[r2SCAN] full-Heusler Fe2TiSi: calculated E_g (direct) = 0.84 eV [measured: Fe2TiSi (full Heusler L2_1, Fm-3m): band gap 0.4 eV (film, 300 K, optical absorption)]
[HSE06] Na6MgO4 (space group P63mc): calculated E_g (direct) = 3.75 eV, calculated electronic band gap E_g with SOC included = 3.74 eV
[HSE06] NaCa2ReO6 (space group P21/c): calculated E_g (direct) = 3.75 eV, calculated electronic band gap E_g with SOC included = 3.54 eV, calculated minimum direct band gap with spin-orbit coupling = 3.67 eV
[HSE06] RbCeSiS4 (space group P21): calculated E_g (direct) = 3.60 eV